Calculated properties

PBEsol predicts that MnFe2Co (R-3m) (remark: doubtful; without LO-TO splitting) has a highest optical phonon frequency at Γ of 261 1/cm.

r2SCAN gives Au2CdSnTe4 (I-42m) (remark: without LO-TO splitting) a highest optical phonon frequency at Γ of 174 1/cm.

PBEsol gives titanite-type CaGe2O5 (C2/c) (remark: without LO-TO splitting) a highest optical phonon frequency at Γ of 841 1/cm.

PET-OMat-S (machine-learned potential) predicts that rhombohedral Sn₄PbSi₃ (No. 160) (constrained to the Sn₄GeSi₃ lattice) (remark: without LO-TO splitting) has a highest optical phonon frequency at Γ of 450 1/cm.

rVV10 predicts that monoclinic Zr₂PbGeS₆Se₂ (No. 8) (1.5 GPa) (remark: without LO-TO splitting) has a highest optical phonon frequency at Γ of 494 1/cm.

r2SCAN+D3(BJ) predicts that 3R-MoS₂ (No. 160) (+2% uniaxial strain parallel to [11̄00]) (remark: without LO-TO splitting) has a highest optical phonon frequency at Γ of 467 1/cm. Measurements on unstrained MoS2 (P63/mmc) find a highest zone-centre phonon of 470 cm⁻¹ (300 K, infrared reflectivity).

PBEsol gives monoclinic Ac₂YTl₃Te₆ (No. 12) (+2% biaxial strain in (010), no Poisson relaxation) (remark: without LO-TO splitting) a highest optical phonon frequency at Γ of 137 1/cm.

rVV10 gives trigonal Mg₂Al₂S₃Te₂ (No. 164) (1.5 GPa) (remark: without LO-TO splitting) a highest optical phonon frequency at Γ of 550 1/cm.

PET-OMAD-S+D3(BJ) (machine-learned potential) gives cinnabar (HgS) (remark: without LO-TO splitting) a highest optical phonon frequency at Γ of 324 1/cm. As measured, it has a highest zone-centre phonon of 342 cm⁻¹ (Raman and infrared spectroscopy).

PBEsol gives rhombohedral PdPtH₆ (No. 148) (remark: without LO-TO splitting) a highest optical phonon frequency at Γ of 1983 1/cm.

HSE06 gives rhombohedral BaLa₂Ru (No. 160) (remark: without LO-TO splitting) a highest optical phonon frequency at Γ of 136 1/cm.

rVV10 gives trigonal ordered WS₁.₂₅Se₀.₇₅ (No. 156) (remark: without LO-TO splitting) a highest optical phonon frequency at Γ of 409 1/cm.

PBEsol gives tetragonal Sr₄NiAu (No. 123) (remark: without LO-TO splitting) a highest optical phonon frequency at Γ of 136 1/cm.

PET-OMat-S (machine-learned potential) predicts that cubic ScZrRuPt (No. 216) (remark: without LO-TO splitting) has a highest optical phonon frequency at Γ of 234 1/cm.

MACE-MPA-0 (machine-learned potential) gives orthorhombic TiAuAl (No. 71) (remark: without LO-TO splitting) a highest optical phonon frequency at Γ of 303 1/cm.

PBEsol predicts that AlB2-type ZrB₂ (+6.75% [112̄0]/[11̄00] shear strain) (remark: without LO-TO splitting) has a highest optical phonon frequency at Γ of 874 1/cm.

r2SCAN predicts that orthorhombic Mn₄Zn₃GaSi₄ (No. 38) (constrained to the Mn₄Zn₃GaGe₄ lattice) (remark: without LO-TO splitting) has a highest optical phonon frequency at Γ of 331 1/cm.

HSE06+D3(BJ) predicts that rhombohedral GeSe₂ (No. 166) (remark: doubtful: it relaxed to a cell whose proportions differ from the given one's by over 8%; without LO-TO splitting) has a highest optical phonon frequency at Γ of 313 1/cm.

MACE-MPA-0+D3(BJ) (machine-learned potential) predicts that AgAlTe2 (P3m1) (remark: without LO-TO splitting) has a highest optical phonon frequency at Γ of 249 1/cm.

MACE-MPA-0 (machine-learned potential) predicts that YScO3 (Imma) (remark: without LO-TO splitting) has a highest optical phonon frequency at Γ of 663 1/cm.

r2SCAN predicts that rhombohedral Sc₂GeSnO₆ (No. 146) (remark: without LO-TO splitting) has a highest optical phonon frequency at Γ of 644 1/cm.

r2SCAN predicts that rhombohedral MgRh₅ (No. 155) ((0001) biaxial strain, ε = -2.4%) (remark: without LO-TO splitting) has a highest optical phonon frequency at Γ of 345 1/cm.

CHGNet 0.3.0+D3(BJ) (machine-learned potential) gives δ-GaSe (P63mc) (-1% uniaxial strain along [11-20]) (remark: without LO-TO splitting) a highest optical phonon frequency at Γ of 211 1/cm. In the lab, unstrained GaSe (P-6m2) shows a highest zone-centre phonon of 306 cm⁻¹ (Raman).

PBEsol gives Nb2AsP (Pc) (remark: without LO-TO splitting) a highest optical phonon frequency at Γ of 374 1/cm.